r²SCAN run on Lu3AuC [Pm-3m] finished: E_form = -0.59 eV atom⁻¹
r²SCAN run on HgBF4 [Pmm2] finished: E_form = -2.50 eV atom⁻¹
r2SCAN+U run on NaLaNiRuO6 [Pc] finished: E_form = -1.96 eV atom⁻¹
HSE06 run on NaGe2N3 [Cmc21] finished: E_form = -0.24 eV atom⁻¹
r2SCAN+U run on Cs2V2HBr5 [Amm2] finished: E_form = -1.38 eV atom⁻¹
PBE run on TaBe [Pm-3m] finished: E_form = 0.11 eV atom⁻¹
HSE06 run on BaOs2O6 [P-31m] finished: E_form = -1.51 eV atom⁻¹
r2SCAN+rVV10 run on Sr6Sb3P [R-3c] finished: E_form = -1.21 eV atom⁻¹
PBE run on Gd2Pd2Pb [P4/mbm] finished: E_form = -0.82 eV atom⁻¹
PBE run on Li3Ni2SbO6 [C2/m] finished: E_form = -1.45 eV atom⁻¹
r2SCAN+D4 run on Hg2WO4 [C2/c] finished: E_form = -1.51 eV atom⁻¹ [measured: Hg2WO4 (phase not stated): formation enthalpy -958 kJ/mol (298 K)]
HSE06 run on thortveitite-type Mg2As2O7 [C2/m] finished: E_form = -1.94 eV atom⁻¹
r2SCAN+rVV10 run on CuHgPS4 [Pna21] finished: E_form = -0.28 eV atom⁻¹
r²SCAN run on ThMnC2 [Amm2] finished: E_form = -0.30 eV atom⁻¹
r²SCAN run on NaLi3Si4F20 [I41/a] finished: E_form = -3.33 eV atom⁻¹
r²SCAN run on Li3SiB2C2 [P3m1] finished: E_form = -0.31 eV atom⁻¹
r2SCAN+D4 run on (PBr3)(P4O9) [R3m] finished: E_form = -1.62 eV atom⁻¹
r²SCAN run on MgMnPF [P4/nmm] finished: E_form = -1.62 eV atom⁻¹
r²SCAN run on Sr2BiRhO6 [P21/c] finished: E_form = -1.90 eV atom⁻¹
r2SCAN+rVV10 run on Tl2PdI4Cl2 [Pc] finished: E_form = -0.61 eV atom⁻¹
r²SCAN run on NbCuAl [Amm2] finished: E_form = -0.33 eV atom⁻¹
PBE run on Cs2Au3S2F [R-3m] finished: E_form = -0.92 eV atom⁻¹
PBE run on MgHPO3·H2O [Pmn21] finished: E_form = -1.72 eV atom⁻¹
r2SCAN+U run on CsNiFeF6 [P-4m2] finished: E_form = -2.66 eV atom⁻¹
PBEsol run on AgNO3 [Pnma] finished: E_form = -0.33 eV atom⁻¹ [measured: AgNO3 (Pbca): formation enthalpy -123.02 kJ/mol (standard enthalpy)]
r2SCAN+U run on CoSiF6 [P312] finished: E_form = -3.01 eV atom⁻¹
HSE06+D3 run on KCuBe2As2 [R-3m] finished: E_form = -0.24 eV atom⁻¹
r²SCAN run on CsTlF3 [Fm-3m] finished: E_form = -2.44 eV atom⁻¹
r²SCAN run on Li2CoSi2N5 [Cmc21] finished: E_form = -0.68 eV atom⁻¹
r²SCAN run on YRhSn2 [Cmcm] finished: E_form = -0.67 eV atom⁻¹
r²SCAN run on cubic perovskite CsCdCl3 finished: E_form = -1.79 eV atom⁻¹ [measured: CsCdCl3 (6-layer polytype, P63/mmc): formation enthalpy -873 kJ/mol (powder, 298.1 K, solution calorimetry)]
r²SCAN run on BaHgZn [P63/mmc], no spin finished: E_form = -0.41 eV atom⁻¹